Computed values

Q: What does MACE-MPA-0 (machine-learned potential) give for Co5NiPt2 (Amm2)?
A: The volume is 12.3 A^3/atom.

Task: estimate the MS0 result for a (001)-oriented surface of HfGeO4 (hafnium germanate) (P21212) (t_film = 11.0 Å).
Answer: ionization potential 4.44 eV

Task: estimate the r2SCAN+D3(BJ) result for a freestanding sheet of Nb2CSSe (P3m1) (layer count 3) (remark: doubtful).
Answer: E_vac − EF 5.15 eV

Q: What does r2SCAN give for VMo2C2 (11-20) (R-3m) (t_film = 5.9 Å)?
A: The surface energy per unit area is 3.05 J m-2.

Task: estimate the PBEsol result for CdS (P42/mnm).
Answer: crystallographic density Dx 4.595 g/cm^3, average distance from each atom to its closest neighbor 2.498 Å, cell parameter a 7.091 Å, c-axis lattice parameter 4.154 Å and average distance d_avg from S to the 4 nearest atoms 2.531 Å
In experiments on CdS (greenockite, P63mc), the density is 4.8 g/cm³ (specific gravity of mineral).

Q: What does TPSS give for ordered Na0.5Li0.5BeAs (11-20) (P-3m1) (t_film = 3.8 Å)?
A: The calculated electronic band gap is 1.83 eV.

Q: What does PBEsol+DMFT give for Ru4CoNi2 (Fmm2)?
A: The largest screened d-shell local moment in the paramagnetic phase is 0.470 Bohr magnetons, the maximum equal-time d-shell moment is 1.595 Bohr magnetons and the quasiparticle mass enhancement factor m*/mb is 1.540.

Q: What does PBEsol give for In2VO5 (Cmcm)?
A: The enthalpy of formation is -1.83 eV/atom.

Task: estimate the PET-OMat-S (machine-learned potential) result for Hf(Ti) in A15 Ti3Ir (Pm-3n) (on 1 of 24 sublattice sites).
Answer: substitution energy E_sub 0.28 eV

Task: estimate the r2SCAN result for neutral Si(Te) in Mg2SiTe4 (I-42m) (pure-element reservoirs, 56-atom supercell).
Answer: defect formation enthalpy ΔHf 2.77 eV

Task: estimate the WC result for ordered Cs0.4Li0.6At (C2/m) (remark: doubtful: it includes the strain energy of another functional's geometry).
Answer: enthalpy of formation -1.30 eV/atom

Q: What does PET-OMat-S (machine-learned potential) give for CeCoGeH (P4/nmm)?
A: The volume is 14.7 A^3/atom.
Experiment gives it a volume of 15.78 Å³/atom (diffraction).

Task: estimate the r2SCAN+SOC result for IrZnIn2 (11-20) (P63/mmc) (t_film = 11.1 Å).
Answer: E_vac − EF 4.46 eV

Task: estimate the PBEsol result for Ag substituting for In in Zr2InC (R-3m) (1 in 7).
Answer: substitution energy E_sub 0.94 eV

Q: What does r2SCAN give for ordered Cd0.6Hg0.4S0.8Te0.2 (Imm2)?
A: The calculated largest Eg near the Fermi energy is 0.274 eV and the calculated ε(lowest unoccupied) − ε(highest occupied) is 0.274 eV.

Q: What does PBEsol give for a substitutional vanadium impurity at the Ni site in perovskite LaNiO3 (R-3c) (12.5% V doping) (remark: doubtful)?
A: The density of electronic states g(E) within roughly 0.4 eV on either side of the Fermi level is 0.317 states/eV per atom.